Within PBE, a 2D sheet of ordered BiBr1.5I1.5 (uniaxially strained in-plane by +4.8%, normal to a shortest lattice vector) is found to have a lattice constant a of 7.459 Å, a lattice constant b of 13.82 Å, a mean distance to the nearest neighbour of 2.974 Å, a height between the outermost atoms of 3.723 Å, a shortest distance from Br to its first shell of neighbours of 2.893 Å and a longest distance from Br to its first shell of neighbours of 2.952 Å. cementite-type Co3C (uniaxially strained by -1.2% along [100]) was studied in PBEsol, where its lattice constant a equals 4.819 Å, its lattice constant b equals 6.609 Å, its lattice constant c equals 4.380 Å, its density equals 8.992 g/cm³, its mean distance to the nearest neighbour equals 1.922 Å and its shortest distance from C to its first shell of neighbours equals 1.899 Å. Measurements on Co3C (Pnma) find a = 4.993, b = 6.707, c = 4.444 Å (diffraction reference data, on the paper's own axes). Measurements on unstrained Co3C (Pnma) find a density of 8.098 g/cm³ (X-ray).